DFT results

Zr2Ta2CN3 in P4/mmm (under 8 GPa) was studied in PET-MAD-S 1.6 (machine-learned potential), where its volume equals 11.2 A^3/atom.
tin(II) oxide in Fm-3m was studied in r2SCAN (remark: doubtful: it includes the strain energy of another functional's geometry), where its ΔEf equals -0.82 eV atom⁻¹. In the lab, SnO (romarchite, P4/nmm) shows a formation enthalpy of -285.8 kJ/mol.
Within PET-OMAD-S (machine-learned potential), ordered PbS0.5Se0.5 in R-3m is found to have an energy difference ΔE with respect to the P4/mmm ordered configuration of -8.161 meV atom⁻¹.
Within HSE06@PBE, ditantalum pentoxide in Pmmn (-0.75% [010] uniaxial strain) is found to have a computed minimum direct band gap of 4.841 eV. When unstrained Ta2O5 (Amm2) is measured, the band gap is 4.0 eV (powder, diffuse reflectance).
Co2Au2In3Al3 in Pm (+1.2% biaxial strain in the (001) plane) was studied in PBE, where its longest Al–neighbour distance in the first coordination sphere equals 2.960 Å and its out-of-plane strain ε⊥ for the (001) orientation equals -1.347 %.
Al2GaP2As in P3m1 (+1.5% biaxial strain in the (10-10) plane) was studied in PBE, where its hole effective mass (harmonic mean over directions) equals 0.201 mₑ, its ΔE vs. the undeformed cell equals 4.572 meV atom⁻¹ and its mean biaxial stress (tension positive) equals 2.261 GPa.
Within PW91, MoW2TaN4 in P3m1 is found to have an electronic density of states near the Fermi level (within about 0.2 eV) of 0.706 states/eV per atom.
Within PBE, lanthanum cobaltate in Imma is found to have a longest La–neighbour distance in the first coordination sphere of 2.516 Å.